Computed values

When SiO2 (Fd-3m) (+2% biaxial strain in the (110) plane) is calculated with GW (G0W0 from PBE), the calculated smallest direct gap is 8.270 eV. When unstrained SiO2 (P42/mnm) is measured, the optical gap is 8.75 eV (single crystal, 290 K, optical absorption threshold). We ran DFT (LDA) on AgAsO2 (P4mm, #99) (in the AgSbO2 lattice) (remark: doubtful) and found that its density of electronic states g(E) within roughly 0.2 eV on either side of the Fermi level is 0.193 states/eV per atom. When TiNbCo4Al2 (Pmm2, #25) is calculated with DFT-PBEsol, the density of electronic states g(E) within roughly 0.2 eV on either side of the Fermi level is 0.935 states/eV per atom. We ran GFN1-xTB (tight binding) on WMoS2Se2 (P-6m2) (remark: doubtful: it relaxed to a cell whose proportions differ from the given one's by over 8%) and found that its effective mass of electrons is 0.83 mₑ.